Simulation summary

According to PBEsol, ScAsO3 in No. 160 has a V/N of 14.3 Å³ per atom.

At the PET-OMAD-S (machine-learned potential) level, AlB2SbAs2 in No. 8 (remark: doubtful: it relaxed to a cell whose proportions differ from the given one's by over 8%) shows a V/N of 17.6 Å³ per atom.

According to PET-OMat-S (machine-learned potential), MnAl2 in Fddd has a V/N of 13.6 Å³ per atom.

According to PBEsol, NdIrInAl2Ga2 in No. 115 has a V/N of 19.0 Å³ per atom.

At the PBEsol level, WMoC2 in Imm2 shows a V/N of 10.2 Å³ per atom.

At the r2SCAN level, UIrSi3 in No. 107 shows a V/N of 17.1 Å³ per atom.

At the PET-MAD-S 1.6+D3(BJ) (machine-learned potential) level, In2Te4S in No. 12 shows a V/N of 31.8 Å³ per atom.

According to PET-MAD-S 1.6 (machine-learned potential), TiMoN in No. 129 has a V/N of 11.7 Å³ per atom.

At the r2SCAN level, PdPt3Te8 in No. 148 shows a V/N of 24.5 Å³ per atom.

According to PBEsol, BiSb3S6 in No. 11 has a V/N of 24.3 Å³ per atom.

According to HSE12s+SOC, Ca4MgIn3 in No. 166 has a V/N of 29.3 Å³ per atom.

According to HSE06, ZrNiBi in F-43m has a V/N of 20.0 Å³ per atom.

According to r2SCAN, Ta4NbMo in No. 38 has a V/N of 17.6 Å³ per atom.

According to SevenNet-0 (machine-learned potential), Ba2AgCuO4 in No. 123 has a V/N of 16.7 Å³ per atom.

According to r²SCAN+D3(BJ)-ATM, Ca6Sn2O in No. 164 has a V/N of 25.9 Å³ per atom.

According to r2SCAN, Nb2Ru in No. 164 has a V/N of 16.4 Å³ per atom.

According to PBEsol, Ru2CoAl2 in I4/mmm has a V/N of 13.1 Å³ per atom.

According to PBEsol, Y2Ir6Al3B in No. 187 has a V/N of 15.9 Å³ per atom.

At the revTPSS level, CsCaHCl2 in No. 123 shows a V/N of 27.8 Å³ per atom.

According to r2SCAN, CaNiGe in No. 129 has a V/N of 19.1 Å³ per atom.

At the r2SCAN level, marshite (cuprous iodide) shows a V/N of 27.3 Å³ per atom. When CuI (F-43m) is measured, the volume is 27.74 Å³/atom (diffraction).

At the MACE-MPA-0 (machine-learned potential) level, Sc3NiZn2 in No. 65 shows a V/N of 17.7 Å³ per atom.

At the r2SCAN level, RhPSe in P213 shows a V/N of 16.5 Å³ per atom.

At the r2SCAN level, ScGaAlP3 in No. 21 shows a V/N of 22.3 Å³ per atom.